Calculated properties

r2SCAN predicts that a neutral Se vacancy defect (Vac_Se) in orthorhombic Sr2SnS3Se (Ama2) (28-atom cell) has a computed largest Eg near the Fermi energy of 2.020 eV and a computed energy separation between the highest filled and lowest empty states of 2.020 eV. In the lab, undoped TaNO (P21/c) shows a band gap of 2.37 eV (powder, optical). r²SCAN+rVV10 predicts that a Pt dopant on a Ta site (Pt_Ta) in baddeleyite-type TaNO (1 in 8) has a computed largest Eg near the Fermi energy of 0.816 eV and a computed energy separation between the highest filled and lowest empty states of 0.816 eV.